| Compound | Space group | Theory | Remark | Result | experiment |
|---|---|---|---|---|---|
| Li3NiCu2Al3 | No. 189 | PBE | - | heat of formation -0.24 eV/atom | - |
| Sr2InGe2 | No. 127 | linear response in PBEsol | - | electron-phonon coupling constant λ 0.94 | - |
| calcium orthoborate (Ca3(BO3)2) | No. 167 | DD-r²SCANH | - | difference between the lowest direct and fundamental band gaps (E_dir − Eg) in DD-r2SCANH 0.02 eV | - |
| K2ScReO6 | No. 225 | r²SCAN | - | calculated min. direct gap 1.75 eV | - |
| ZrNiP | No. 194 | r²SCAN | - | heat of formation -1.25 eV/atom | - |
| boron oxide (B2O3) | No. 43 | r²SCAN | - | heat of formation -2.50 eV/atom | B2O3 (phase not stated): formation enthalpy = -302 kcal/mol (298 K, crystalline) |
| LiTc3Pt2 | No. 187 | PBEsol | - | logarithmic average phonon frequency ω_log 18.8 meV; London penetration depth λL in the clean limit 41 nm; ξ_clean 54 nm; superconducting gap anisotropy on the Fermi surface 96 %; electron–phonon coupling constant times mean square phonon energy 320 meV²; Jd (clean limit) 112 MA/cm² | - |
| LiTl2ScCl6 | No. 225 | HSE06 | - | calculated Eg 5.09 eV | - |
| K2Se3 | Cmc21 | r²SCAN | - | heavier-carrier mean m* 2.13 m0 | - |
| NiCuBe2 | No. 123 | r²SCAN | the magnetic order is undecided | maximum on-site magnetic moment 0.26 Bohr magnetons; saturation magnetization 0.00 T; abs(P(EF)) 0.0 %; lowest energy among non-FM spin configurations, referenced to FM -2.5 meV per magnetic atom | - |
| PNF2 | No. 36 | r²SCAN+D4 | - | V/N 13.5 Å³ per atom | volume = 14.20 Å³/atom (diffraction) |
| Cs3PdF5 | No. 62 | r²SCAN+rVV10 | - | crystallographic density Dx 4.63 g/cm3; formation energy with respect to competing phases 22 meV per atom; cohesive energy (E_coh) 3.76 eV/atom | - |